Computed values

* C5H11NNiO7S [P21]: r²SCAN+rVV10 pressure derivative of the band gap 40.5 meV/GPa, calculated slope of E_g versus the natural logarithm of volume -1.04 eV, calculated volume deformation potential of the minimum direct band gap -1.19 eV, slope of ln(magnetic moment) vs. ln(volume) -0.02, bulk modulus under hydrostatic loading 25.8 GPa
* Ag2VO(P2O7) [P21/c]: r²SCAN+U pressure derivative of the band gap 0.3 meV/GPa, calculated slope of E_g versus the natural logarithm of volume -0.02 eV, calculated volume deformation potential of the minimum direct band gap 0.57 eV, slope of ln(magnetic moment) vs. ln(volume) -0.09, bulk modulus under hydrostatic loading 68.6 GPa
* N2 O3 Ti3 [Cm, No. 8]: r2SCAN pressure derivative of the band gap 2.6 meV/GPa, calculated slope of E_g versus the natural logarithm of volume -0.50 eV, calculated volume deformation potential of the minimum direct band gap -0.80 eV, bulk modulus under hydrostatic loading 195 GPa
* Na2Dy2B2TeO10 [P21/c]: r2SCAN (remark: 4f levels left out) pressure derivative of the band gap 36.8 meV/GPa, calculated slope of E_g versus the natural logarithm of volume -3.97 eV, calculated volume deformation potential of the minimum direct band gap -3.31 eV, bulk modulus under hydrostatic loading 108 GPa
* Br3 Cl3 Gd1 K3 [R3, No. 146]: r²SCAN+rVV10 pressure derivative of the band gap 114 meV/GPa, calculated slope of E_g versus the natural logarithm of volume -1.68 eV, calculated volume deformation potential of the minimum direct band gap -1.76 eV, slope of ln(magnetic moment) vs. ln(volume) 0.00, bulk modulus under hydrostatic loading 14.8 GPa
* La3 O24 Y13 [P1, No. 1]: r2SCAN pressure derivative of the band gap 16.6 meV/GPa, calculated slope of E_g versus the natural logarithm of volume -2.35 eV, calculated volume deformation potential of the minimum direct band gap -3.30 eV, bulk modulus under hydrostatic loading 141 GPa
* Ca1 Ga2 O4 [Ama2, No. 40]: r2SCAN pressure derivative of the band gap 11.4 meV/GPa, calculated slope of E_g versus the natural logarithm of volume -0.94 eV, calculated volume deformation potential of the minimum direct band gap -0.94 eV, bulk modulus under hydrostatic loading 82.4 GPa
* Ba5 P2 Pb1 [I4/mcm, No. 140]: r²SCAN+rVV10 pressure derivative of the band gap -61.8 meV/GPa, calculated slope of E_g versus the natural logarithm of volume 1.65 eV, calculated volume deformation potential of the minimum direct band gap 1.65 eV, bulk modulus under hydrostatic loading 26.7 GPa
* Ba2 Ga2 O5 [Imma, No. 74]: r2SCAN pressure derivative of the band gap 46.8 meV/GPa, calculated slope of E_g versus the natural logarithm of volume -5.44 eV, calculated volume deformation potential of the minimum direct band gap -5.44 eV, bulk modulus under hydrostatic loading 116 GPa
* Ag1 B3 F12 [R3c, No. 161]: r2SCAN pressure derivative of the band gap 82.0 meV/GPa, calculated slope of E_g versus the natural logarithm of volume -1.05 eV, calculated volume deformation potential of the minimum direct band gap -1.04 eV, slope of ln(magnetic moment) vs. ln(volume) 0.02, bulk modulus under hydrostatic loading 12.8 GPa
* KC6OF5·2H2O [C2/c, No. 15]: r²SCAN+rVV10 pressure derivative of the band gap -1.9 meV/GPa, calculated slope of E_g versus the natural logarithm of volume 0.04 eV, calculated volume deformation potential of the minimum direct band gap 0.04 eV, bulk modulus under hydrostatic loading 22.7 GPa
* B2 Ba2 Mg2 O10 Te1 [Cmce, No. 64]: r2SCAN pressure derivative of the band gap 41.0 meV/GPa, calculated slope of E_g versus the natural logarithm of volume -4.44 eV, calculated volume deformation potential of the minimum direct band gap -4.50 eV, bulk modulus under hydrostatic loading 108 GPa
* Mn1 O4 Se1 [Pnma, No. 62]: r²SCAN+U pressure derivative of the band gap -27.5 meV/GPa, calculated slope of E_g versus the natural logarithm of volume 1.60 eV, calculated volume deformation potential of the minimum direct band gap 1.62 eV, slope of ln(magnetic moment) vs. ln(volume) 0.06, bulk modulus under hydrostatic loading 58.2 GPa
* Al6 O16 S1 Sr4 [I-43m, No. 217]: r2SCAN pressure derivative of the band gap 26.3 meV/GPa, calculated slope of E_g versus the natural logarithm of volume -2.40 eV, calculated volume deformation potential of the minimum direct band gap -2.40 eV, bulk modulus under hydrostatic loading 91.2 GPa
* C8H24FeN2Se10Sn4 [I-4, No. 82]: r²SCAN+rVV10 pressure derivative of the band gap 12.4 meV/GPa, calculated slope of E_g versus the natural logarithm of volume -0.18 eV, calculated volume deformation potential of the minimum direct band gap -0.52 eV, slope of ln(magnetic moment) vs. ln(volume) 0.02, bulk modulus under hydrostatic loading 14.7 GPa
* MgZrS3 [P21/m]: r2SCAN pressure derivative of the band gap -52.0 meV/GPa, calculated slope of E_g versus the natural logarithm of volume 2.61 eV, calculated volume deformation potential of the minimum direct band gap 2.61 eV, bulk modulus under hydrostatic loading 50.1 GPa
* ordered Sr2Ge0.5Si0.5 [R-3m, No. 166]: r2SCAN pressure derivative of the band gap -43.8 meV/GPa, calculated slope of E_g versus the natural logarithm of volume 1.33 eV, calculated volume deformation potential of the minimum direct band gap 1.33 eV, bulk modulus under hydrostatic loading 30.5 GPa
* beta-ZnP2 [P21/c]: r2SCAN pressure derivative of the band gap 5.4 meV/GPa, calculated slope of E_g versus the natural logarithm of volume -0.41 eV, calculated volume deformation potential of the minimum direct band gap -0.41 eV, bulk modulus under hydrostatic loading 75.6 GPa; vs measured: bulk modulus 64.5 GPa (single crystal, ultrasonic velocities)
* high-pressure hexagonal Li2CO3: r2SCAN pressure derivative of the band gap -19.2 meV/GPa, calculated slope of E_g versus the natural logarithm of volume 1.55 eV, calculated volume deformation potential of the minimum direct band gap 1.66 eV, bulk modulus under hydrostatic loading 81.2 GPa; vs measured: Li2CO3 (C2/c): bulk modulus 31.5 GPa (powder, high-pressure neutron diffraction)
* Bi1 Co4 Cu3 O12 [Im-3, No. 204]: r²SCAN+U pressure derivative of the band gap 0.1 meV/GPa, calculated slope of E_g versus the natural logarithm of volume -0.03 eV, calculated volume deformation potential of the minimum direct band gap -0.03 eV, bulk modulus under hydrostatic loading 243 GPa
* SrCo2Fe(PO4)3 [Imma]: r²SCAN+U pressure derivative of the band gap -3.0 meV/GPa, calculated slope of E_g versus the natural logarithm of volume 0.36 eV, calculated volume deformation potential of the minimum direct band gap 0.36 eV, slope of ln(magnetic moment) vs. ln(volume) 0.04, bulk modulus under hydrostatic loading 117 GPa
* Br2 Cl1 In1 [C2, No. 5]: r²SCAN+rVV10 pressure derivative of the band gap -49.5 meV/GPa, calculated slope of E_g versus the natural logarithm of volume 0.76 eV, calculated volume deformation potential of the minimum direct band gap 0.81 eV, bulk modulus under hydrostatic loading 15.3 GPa
* AgCoCrF6 [P-31c]: r²SCAN+U pressure derivative of the band gap -78.9 meV/GPa, calculated slope of E_g versus the natural logarithm of volume 3.97 eV, calculated volume deformation potential of the minimum direct band gap 2.00 eV, slope of ln(magnetic moment) vs. ln(volume) 0.01, bulk modulus under hydrostatic loading 50.4 GPa
* Mg14 Ni1 O16 V1 [P4/mmm, No. 123]: r²SCAN+U pressure derivative of the band gap 3.6 meV/GPa, calculated slope of E_g versus the natural logarithm of volume -0.62 eV, slope of ln(magnetic moment) vs. ln(volume) 0.06, bulk modulus under hydrostatic loading 171 GPa
* Cr1 La2 Sc1 Se6 [P21/c, No. 14]: r2SCAN pressure derivative of the band gap -0.4 meV/GPa, calculated slope of E_g versus the natural logarithm of volume 0.03 eV, calculated volume deformation potential of the minimum direct band gap 0.03 eV, slope of ln(magnetic moment) vs. ln(volume) 0.39, bulk modulus under hydrostatic loading 67.2 GPa
* Cs1 H1 O10 P3 V1 [C2/c, No. 15]: r²SCAN+U pressure derivative of the band gap 0.2 meV/GPa, calculated slope of E_g versus the natural logarithm of volume -0.01 eV, calculated volume deformation potential of the minimum direct band gap 0.05 eV, slope of ln(magnetic moment) vs. ln(volume) 0.05, bulk modulus under hydrostatic loading 49.0 GPa
* Rb2PbF6 [P-3m1]: r2SCAN pressure derivative of the band gap 11.8 meV/GPa, calculated slope of E_g versus the natural logarithm of volume -0.33 eV, calculated volume deformation potential of the minimum direct band gap -0.60 eV, bulk modulus under hydrostatic loading 27.6 GPa
* Ag2 K1 Nb1 Se4 [Ama2, No. 40]: r²SCAN+rVV10 pressure derivative of the band gap -84.6 meV/GPa, calculated slope of E_g versus the natural logarithm of volume 1.63 eV, calculated volume deformation potential of the minimum direct band gap 1.62 eV, bulk modulus under hydrostatic loading 19.3 GPa
* Bi1 Mo1 O4 [Pnc2, No. 30]: r²SCAN+U pressure derivative of the band gap -8.1 meV/GPa, calculated slope of E_g versus the natural logarithm of volume 0.86 eV, calculated volume deformation potential of the minimum direct band gap 0.50 eV, slope of ln(magnetic moment) vs. ln(volume) 0.11, bulk modulus under hydrostatic loading 106 GPa
* Ca4 N4 Si1 [P21/c, No. 14]: r2SCAN pressure derivative of the band gap 44.0 meV/GPa, calculated slope of E_g versus the natural logarithm of volume -3.98 eV, calculated volume deformation potential of the minimum direct band gap -3.98 eV, bulk modulus under hydrostatic loading 90.5 GPa
* Lu2Ge2O7 [P41212]: r2SCAN pressure derivative of the band gap 28.9 meV/GPa, calculated slope of E_g versus the natural logarithm of volume -4.55 eV, calculated volume deformation potential of the minimum direct band gap -4.55 eV, bulk modulus under hydrostatic loading 157 GPa
* Au2 Ge1 S4 Sr1 [I222, No. 23]: r²SCAN+rVV10 pressure derivative of the band gap -179 meV/GPa, calculated slope of E_g versus the natural logarithm of volume 5.99 eV, calculated volume deformation potential of the minimum direct band gap 5.84 eV, bulk modulus under hydrostatic loading 33.5 GPa